BLYP gives tetragonal HfZrO$_{4}$ [I4$_{1}$/a, no. 88] a volume of 11.9 Å³ per atom.
PBE gives rhombohedral Mg$_{2}$HgZn$_{2}$O$_{5}$ [R3m, no. 160] a volume of 13.3 Å³ per atom.
PET-MAD-S 1.6 (machine-learned potential) predicts that orthorhombic Ta$_{2}$NbN$_{3}$ [Imm2, no. 44] has a volume of 10.8 Å³ per atom.
SevenNet-0 (machine-learned potential) gives rock-salt PbS a volume of 27.1 Å³ per atom. In the lab, it shows a volume of 26.06 Å³/atom (250 K, diffraction).